Computed values

[GGA-PBEsol] zincblende BeS (remark: without LO-TO splitting): highest phonon wavenumber at q = 0 (without LO–TO splitting) = 575 cm^-1
[MACE-MPA-0 (machine-learned potential)] antifluorite Mg2Sn in Fm-3m, no. 225 (remark: without LO-TO splitting): highest phonon wavenumber at q = 0 (without LO–TO splitting) = 199 cm^-1 [experiment: highest zone-centre phonon 221 cm⁻¹ (antifluorite, ceramic, 300 K, Raman spectroscopy)]